Computed values

CaTiO<sub>3</sub> (R3m)
functional: PBE
cell volume per atom: 12.0 Å3/atom
observed: CaTiO3 (Pnma): volume = 11.18 Å³/atom (diffraction)

3R-CuCrO<sub>2</sub>
functional: SevenNet-l3i5 (machine-learned potential)
remark: not the ground state
cell volume per atom: 11.5 Å3/atom
observed: volume = 10.91 Å³/atom (diffraction)

Al<sub>4</sub>P<sub>3</sub>As (R3m), uniaxially strained by -1% along [11-20]
functional: PET-OMAD-S+D3(BJ) (machine-learned potential)
cell volume per atom: 20.4 Å3/atom

cubic SrSnO3 (Pm-3m)
functional: PBEsol
cell volume per atom: 13.4 Å3/atom
observed: SrSnO3 (Pnma): volume = 13.07 Å³/atom (diffraction)

rock-salt CsI, (001) plane strained biaxially by -3%
functional: PET-MAD-S 1.6 (machine-learned potential)
cell volume per atom: 55.3 Å3/atom
observed: unstrained CsI (Pm-3m): volume = 47.62 Å³/atom (diffraction)

Ge<sub>2</sub>Si<sub>5</sub>C<sub>5</sub> (P3m1)
functional: rev-vdW-DF2
cell volume per atom: 13.6 Å3/atom

Hf<sub>2</sub>NbTi<sub>2</sub>C<sub>5</sub> (R3m)
functional: PBE
cell volume per atom: 11.4 Å3/atom

ScInN<sub>2</sub> (P4/mmm)
functional: SevenNet-l3i5 (machine-learned potential)
cell volume per atom: 12.3 Å3/atom